Calculated properties

formula	symmetry	case	functional	remark	result	measured
rhombohedral SbFe3O6	R3	-	PET-OMat-S (machine-learned potential)	-	shear modulus (Hill average) 48.31 GPa; Young's modulus (Hill average) 130.5 GPa; elastic constant C11 256.2 GPa; elastic constant C12 128.3 GPa; elastic constant C13 96.18 GPa; elastic constant C33 184.8 GPa	-
Li2NbOsO6	R-3	-	GGA-PBEsol	doubtful	largest spin moment on one atom 1.203 μB	-
orthorhombic ThCoSn4	Cmcm	-	PET-OMat-S (machine-learned potential)	doubtful: it relaxed to a cell whose proportions differ from the given one's by over 8%	shear modulus (Hill average) 26.51 GPa; Young's modulus (Hill average) 71.59 GPa; Poisson's ratio (Hill average) 0.350; longitudinal speed of sound in a polycrystal 3.574 km/s; transverse speed of sound in a polycrystal 1.716 km/s; elastic Debye temperature 200.4 K	-
hexagonal HfNbAlC	P63mc	-	r²SCAN	-	density 8.368 g/cm³; mean distance to the nearest neighbour 2.380 Å	-
InGa3Se4	Cm	+0.8% biaxial strain in the (100) plane	HSE06@PBE	-	calculated smallest direct gap 1.206 eV	-
tetragonal GaBP2	P-4m2	-	HSE	-	calculated smallest direct gap 1.415 eV	-
cubic SrPbTi2O6	Fm-3m	[111] axis strained uniaxially by +0.75%	GGA-PBE	doubtful	hole mass (harmonic mean over directions) 1.420 m_e	-
cubic MgFeNi4O8	F-43m	-	r²SCAN	-	net moment 0.00 μB per atom	-
tetragonal CdHg3Te4	P-4m2	sheared by +3% between the [100] and [001] axes	GGA-PBEsol	-	calculated band gap 0.00 eV	-
orthorhombic MgAl2O4	Imma	-	SevenNet-0 (machine-learned potential)	-	volume 9.6 Å³ per atom	MgAl2O4 (Fd-3m): volume 9.87 Å³/atom (diffraction)
tetragonal MgZn2O3	I-4m2	-	GGA-PBEsol	-	static permittivity 8.3	-
monoclinic Mn11ZnO16	C2	-	r²SCAN	-	largest spin moment on one atom 4.430 μB	-